DFT results

marshite (CuI) by PBEsol (remark: without LO-TO splitting) → top optical phonon 146 cm-1; vs experimental value: highest zone-centre phonon = 133 cm⁻¹ (single crystal, 80 K, Raman)
C15 HfV2 by r²SCAN+rVV10 → density of states within about 0.2 eV of the Fermi level 2.360 states/eV per atom
Mn3MoRu2 (P4/mmm) by PBEsol (remark: doubtful) → density of states within about 0.2 eV of the Fermi level 0.943 states/eV per atom, spin polarisation near the Fermi level 65.52 %, shear modulus (Hill average) 89.49 GPa, Young's modulus (Hill average) 238.4 GPa, elastic constant C11 310.5 GPa, elastic constant C12 205.4 GPa
RhCu2Mg3 (P4/mmm) by MACE-MPA-0 (machine-learned potential) → volume 15.5 Å³/atom
orthorhombic Ni3S (Cmcm), +4.5% biaxial strain in the (001) plane by HSE06 → lowest optical phonon at the zone centre (negative if imaginary) 74.08 cm⁻¹
monoclinic Al2AsGaInSb3 (Cm) by HSE06 → energy of formation -0.32 eV/atom
trigonal Al3RuTi2 (P3m1) by r²SCAN → energy of formation -0.21 eV/atom
tetragonal CaH4KRb (I4mm) by BEEF-vdW (remark: doubtful) → hole mass (harmonic mean over directions) 2.271 m_e
tetragonal Br4FeLi (I-4) by HSE06 → computed band gap 3.08 eV
monoclinic ordered Sr0.75Ca1.25As (C2), +1.12% shear strain between [010] and [001] by MACE-MPA-0+D3(BJ) (machine-learned potential) → energy relative to the unstrained cell 0.290 meV/atom, shear stress 0.292 GPa
CoPtNi2 (P4/mmm) by PBEsol → lowest optical phonon at the zone centre (negative if imaginary) 146.4 cm⁻¹
trigonal LaY (P-3m1) by HSE06 → shear modulus (Hill average) 15.06 GPa, Young's modulus (Hill average) 38.96 GPa, elastic constant C11 54.06 GPa, elastic constant C12 24.14 GPa, elastic constant C13 17.55 GPa, elastic constant C33 56.23 GPa
tetragonal AgCa2 (I4/mmm) by PET-OMAD-S (machine-learned potential) → shear modulus (Hill average) 13.78 GPa, Young's modulus (Hill average) 35.50 GPa, elastic constant C11 47.81 GPa, elastic constant C12 16.93 GPa, elastic constant C13 20.13 GPa, elastic constant C33 41.41 GPa
tetragonal CaCdTe2 (P4/mmm) by HSE06 → volume 30.5 Å³/atom
orthorhombic ordered AlP0.75Sb0.25 (Amm2), -3.6% uniaxial strain along [100] by r²SCAN → volume 22.1 Å³/atom
cubic F6InKNaRb (F-43m) by PET-MAD-S 1.6 (machine-learned potential) → elastic Debye temperature 320.6 K
cubic Cu2InSc (Fm-3m), on the lattice of GdCu2In by PET-OMat-S (machine-learned potential) (remark: without LO-TO splitting) → top optical phonon 176 cm-1
orthorhombic Au2KPSe4 (I222) by HSE06 → lowest optical phonon at the zone centre (negative if imaginary) 20.30 cm⁻¹
monoclinic AlBiO3 (C2/m), +2% biaxial strain in the (001) plane, other dimensions held by r²SCAN (remark: without LO-TO splitting) → top optical phonon 641 cm-1
orthorhombic ordered Sn0.25Ge0.375Si0.375 (Cmm2) by PBEsol → volume 24.4 Å³/atom
Sr2B2S5 (P1) by PBEsol → mean electronic relative permittivity 4.281, long-wavelength refractive index (mean over directions) 2.069
orthorhombic AlIn3P3Sb (Pmm2), +3% biaxial strain in the (100) plane by PBEsol (remark: without LO-TO splitting) → top optical phonon 351 cm-1
rhombohedral ordered Mg0.4Zn0.6O (R3m) by PBEsol → volume 11.8 Å³/atom
Mg3ZnGa2Al3 (P-62m) by SevenNet-0 (machine-learned potential) → shear modulus (Hill average) 12.88 GPa, Young's modulus (Hill average) 36.05 GPa, elastic constant C11 81.58 GPa, elastic constant C12 50.79 GPa, elastic constant C13 49.40 GPa, elastic constant C33 74.44 GPa